At the DFT (PBE) level, monoclinic MgO3Zn2 [Cm, No. 8] shows a Zn–neighbour distance averaged over the 4 closest atoms of 2.008 Å. According to DFT-LDA, NiAs-type platinum monobismuthide (11-20) (6.5 Å thick layer) has a density of electronic states g(E) within roughly 0.2 eV on either side of the Fermi level of 0.546 states/eV per atom. At the PET-OMat-S (machine-learned potential) level, rhombohedral Au7Rb4Sn2 [R-3m, No. 166] shows a formation energy from the elements of -0.4 eV/atom. At the DFT-LDA level, rhombohedral Ni2Sc2SnTe (11-20) [R3m, No. 160] (4.3 Å thick layer) (remark: doubtful: it includes the strain energy of another functional's geometry) shows an E_surf of 1.5 J/m^2. At the DFT (PBEsol) level, orthorhombic Se3Te2Zn5 [Imm2, No. 44] shows a speed of sound (shear waves, polycrystal) of 2.194 km s⁻¹ and an elastic Debye temperature θD of 251.2 K. At the DFT (PBEsol) level, the Vac_{Mg}^{×} defect (site 2 of 2) in monoclinic CdMg4O6Zn [P2/m, No. 10] (24-atom host supercell) shows a net spin magnetisation per cell of 2.001 μ_B and a largest local magnetic moment (spin contribution) of 0.305 μ_B. At the PBE+D3(BJ) level, SnPtS2Se2 [C2/m] shows a calculated lowest direct band-gap energy E_dir of 0.918 eV. At the DFT (PBE) level, orthorhombic Pb5S3Se2 (010) [Immm, No. 71] (6.1 Å thick layer) shows a conduction band minimum below the vacuum level of 3.0 eV. At the DFT (PBE) level, monoclinic CoNiRu [P21/m, No. 11] shows a net magnetic moment μ of 0.5 Bohr magnetons per atom. According to r2SCAN meta-GGA, the (0001) surface of alpha-quartz SiO2 [P3121] (12.7 Å film) has an ionization potential of 8.7 eV. In the lab, SiO2 (amorphous) shows an ionisation energy of 9.4 eV. At the SevenNet-l3i5 (machine-learned potential) level, the Vac_{O}^{×} defect (site 2 of 3) in orthorhombic GeO8Si3 [Cmmm, No. 65] (24 atoms per supercell, pure elements as reference) shows a formation energy of 4.4 eV. At the DFT-LDA level, monoclinic lithium metaniobate [C2/m, No. 12] (remark: doubtful) shows a harmonic mean of the directional hole effective masses of 1.351 m₀. According to MEAM (force field), orthorhombic NiPt7 [Fmmm, No. 69] (dopants close together) has a pair association energy (negative favors association) of 0.073 eV. At the DFT (PBEsol) level, orthorhombic GeSi3W2 [Amm2, No. 38] shows a bulk modulus B of 222 GPa. At the HSE06+D3(BJ) level, cubic BST 50/50 [Fm-3m, No. 225] (remark: doubtful: it includes the strain energy of another functional's geometry) shows a SrTiO3–BaTiO3 mixing energy (I4/mcm endmembers as reference) of 7.115 meV per atom. At the DFT (PBEsol) level, a neutral O vacancy (site 3 of 3) in HfTi3O8 [Cmmm] (24-atom cell) shows an average outward relaxation of the first-neighbor shell around the defect of 0.375 Å and a maximum atomic displacement in the host lattice of 0.440 Å. At the PBE+U level, the (010) surface of TiO2 [Pnma] (3.8 Å film) shows an E_surf of 0.4 J/m^2. As measured, TiO2 (rutile, P42/mnm) has a mean surface energy of 2.2 J/m² (anhydrous surface). According to DFT (PBEsol), the Te_{i}^{×} defect in tetragonal CdTe2Zn [I-42d, No. 122] (32 atoms per supercell, pure elements as reference) has a formation energy of 1.9 eV. According to DFT (PBE), monoclinic KLa2RbTe4 [C2/m, No. 12] has a lattice parameter a of 17.00 Å, a b-axis lattice constant of 4.738 Å, a lattice constant c of 8.205 Å, a mass per unit volume of 4.648 g/cm^3, an average distance from each atom to its closest neighbor of 3.349 Å and a β (conventional cell) of 99.21 degrees. According to DFT (PBEsol), hexagonal dipalladium silicide (10-10) (16.7 Å thick layer) (remark: doubtful: it includes the strain energy of another functional's geometry) has an E_surf of 1.8 J/m^2. According to DFT (PBEsol), beta-sodium tetrathiophosphate (001) (13.8 Å thick layer) has a conduction band minimum below the vacuum level of 3.4 eV. According to MACE-MPA-0 (machine-learned potential), trigonal Al2Ge2La [P-3m1, No. 164] has a cell volume per atom of 23 A^3/atom. When it is measured, the volume is 22.43 Å³/atom (diffraction). At the DFT (PBEsol) level, orthorhombic GaP3Sr3 [Cmce, No. 64] shows a calculated widest gap in the density of states around EF of 0.614 eV and a calculated highest occupied to lowest unoccupied eigenvalue gap of 0.614 eV. At the PBE+D3(BJ) level, a neutral Mo vacancy (next to 3 S and 3 Se) in Mo2S3Se [Pmn21] (24-atom cell) shows an average outward relaxation of the first-neighbor shell around the defect of -0.058 Å and a maximum atomic displacement in the host lattice of 0.436 Å.